Computed values

We ran DD-RSH-CAM on Re substituting for Ga (site 2 of 2) in gamma-GaSe (R3m) (7.14% Re) and found that its theoretical widest band gap in the vicinity of the Fermi level is 1.710 eV and its theoretical energy gap between occupied and unoccupied states is 1.710 eV. Measurements on undoped GaSe (R3m) find a band gap of 2.0 eV.

When the Sr$_{2}$Cu (110) surface (I4/mmm, no. 139) (8.0-Å-thick slab) is calculated with rev-vdW-DF2, the electron work function is 2.65 eV.

When the K$_{2}$PdNiH$_{6}$ (11$\bar{2}$0) surface (P$\bar{3}$m1, no. 164) (11.2-Å-thick slab) is calculated with r²SCAN, the electron work function is 2.32 eV.

We ran PBEsol on CaAg$_{2}$SnS$_{4}$ (I$\bar{4}$2m, no. 121) and found that its wavenumber of the lowest-lying optical phonon at the Brillouin zone centre (negative if imaginary) is 33.79 cm⁻¹.

When the Ba$_{2}$VO$_{4}$ (001) surface (I4/mmm, no. 139) (6.6-Å-thick slab) is calculated with r²SCAN, the largest atomic spin magnetic moment is 0.978 Bohr magnetons.

We ran HISS+SOC on the (100) surface of LiCdPSe4 (I-4) (15.4 Å film) and found that its theoretical E$_{g}$ is 3.26 eV.

When Mg$_{7}$InSn$_{2}$ (I4/mmm, no. 139) is calculated with LDA (remark: doubtful: it includes the strain energy of another functional's geometry), the heat of formation is -0.14 eV atom⁻¹.

We ran PBEsol on the (11-20) surface of V4InGaC2 (P-6m2) (4.4 Å film) and found that its theoretical E$_{g}$ is 0.00 eV.

When the Sc$_{3}$Cu (010) surface (Immm, no. 71) (4.8-Å-thick slab) is calculated with HSE06 (remark: doubtful: it includes the strain energy of another functional's geometry), the surface energy is 1.20 J m-2.

When Ag$_{\mathrm{Rh}}$ in Nb$_{2}$RhCo$_{2}$ (P4/mbm, no. 127) (1 of 6 replaced) is calculated with rev-vdW-DF2, the density of states within about 0.4 eV of the Fermi energy is 0.803 states/eV per atom.

When GaSBr (Pmn2$_{1}$, no. 31) is calculated with MACE-MPA-0+D3(BJ) (machine-learned potential), the bulk elastic modulus is 17 GPa.

We ran HSE06 on neutral V$_{\mathrm{Co}}$ in MgZrCo (Cmcm, no. 63) (supercell size: 36 atoms, reference: pure elements) (remark: doubtful: it includes the strain energy of another functional's geometry) and found that its energy of formation is 0.79 eV.

We ran MS1 on Hf substituting for Sc in ScTaAl4 (F-43m) (1 in 4) (remark: doubtful: it includes the strain energy of another functional's geometry) and found that its substitution energy is 0.11 eV.

When Ti substituting for Bi (site 2 of 3) in Bi2S3 (P-1) (1 in 12) is calculated with PBEsol (remark: doubtful: the moment doesn't fit the electron count, so bands are partly filled on this k-mesh), the net spin magnetisation per cell is 0.776 Bohr magnetons and the largest atomic spin magnetic moment is 0.517 Bohr magnetons.

When Lu$_{\mathrm{Ag}}$ in chalcopyrite AgInSe$_{2}$ (I$\bar{4}$2d, no. 122) (1 of 8 replaced) is calculated with PBEsol (remark: doubtful: it includes the strain energy of another functional's geometry), the substitution energy is -1.43 eV.

We ran LDA on neutral C$_{\mathrm{i}}$ in Cr$_{3}$N$_{2}$ (R$\bar{3}$c, no. 167) (supercell of 40 atoms) (remark: doubtful: the average over energy may be far from the value at the Fermi level itself, and can even change the other way) and found that its density of states within about 0.4 eV of the Fermi energy is 0.957 states/eV per atom.

We ran HSE06 on a neutral Mg vacancy (site 1 of 2) in Mg4Ta3TiN8 (R-3m) (32-atom cell) and found that its density of states within about 0.4 eV of the Fermi energy is 0.188 states/eV per atom.

We ran WC on the VO (100) surface (P4/nmm, no. 129) (9.8-Å-thick slab) and found that its theoretical E$_{g}$ is 0.00 eV.

We ran PBEsol on F$_{\mathrm{O}}$ in YCu$_{3}$O$_{4}$ (Pm$\bar{3}$n, no. 223) (1 of 16 replaced) and found that its density of states within about 0.4 eV of the Fermi energy is 0.388 states/eV per atom.

When Br1 Cl5 Pt1 Tl2 (No. 107) is calculated with r²SCAN, the average volume per atom is 27.2 Å^3/atom.

We ran LDA on the Ag$_{7}$Cu$_{2}$ (100) surface (C2/m, no. 12) (17.3-Å-thick slab) and found that its electron work function is 4.66 eV.

When a neutral Ru vacancy (next to 6 Ru, 6 Ti and 2 Zn) in Ti5Ru6Zn (Immm) (24-atom cell) is calculated with HSE06, the density of states within about 0.4 eV of the Fermi energy is 0.351 states/eV per atom.

We ran r²SCAN on the (100) surface of AuCu2Zn (I4/mmm) (7.5 Å film) (remark: doubtful: the k-mesh, or the interpolation on it, may be too coarse) and found that its density of states within about 0.2 eV of the Fermi energy is 0.303 states/eV per atom.

We ran MACE-MPA-0 (machine-learned potential) on a neutral Ni vacancy (site 2 of 4) in TaFe2Ni9 (P4/mmm) (48-atom cell, from the pure elements) and found that its energy of formation is 1.79 eV.

We ran r²SCAN on neutral V$_{\mathrm{Cu}}$ (site 2 of 2) in TaRhCu$_{2}$ (I$\bar{4}$m2, no. 119) (supercell of 36 atoms) and found that its density of states within about 0.4 eV of the Fermi energy is 0.525 states/eV per atom.

We ran MS-PBEl on Au4 Ce1 Zn2 (No. 139) (remark: doubtful: the cell isn't fully relaxed) and found that its net spin moment is 0.12 μ_B/atom.

When the BiCoO$_{3}$ (001) surface (Pnma, no. 62) (10.6-Å-thick slab) is calculated with HSE06, the theoretical E$_{g}$ is 1.58 eV. Measurements on bulk BiCoO3 (tetragonal perovskite, P4mm) find a band gap of 1.7 eV (powder, soft X-ray emission and absorption).

When the Ru$_{3}$RhAl$_{4}$ (100) surface (I4/mmm, no. 139) (4.2-Å-thick slab) is calculated with HSE06 (remark: doubtful: it includes the strain energy of another functional's geometry), the surface energy is 2.60 J m-2.

When Ruddlesden-Popper Sr$_{2}$TiO$_{4}$ (I4/mmm, no. 139) is calculated with B3LYP, the theoretical widest band gap in the vicinity of the Fermi level is 3.810 eV and the theoretical energy gap between occupied and unoccupied states is 3.810 eV. Experiment gives it a band gap of 3.5 eV (powder, UV-Vis against BaSO4).

When Ru$_{5}$AuGa$_{6}$ (Immm, no. 71) is calculated with PBEsol, the wavenumber of the lowest-lying optical phonon at the Brillouin zone centre (negative if imaginary) is 81.48 cm⁻¹.

When Cu2ZnSiSe2Te2 (Fmm2) is calculated with PBEsol, the cell parameter a is 8.049 angstrom, the lattice constant b is 8.161 angstrom and the lattice constant c is 11.35 angstrom.

We ran LDA on Au$_{\mathrm{Rh}}$ (next to 2 Cu, 6 Mg and 6 Rh) in Mg$_{5}$Rh$_{6}$Cu (C2/m, no. 12) (1 of 12 replaced) and found that its density of states within about 0.4 eV of the Fermi energy is 0.808 states/eV per atom.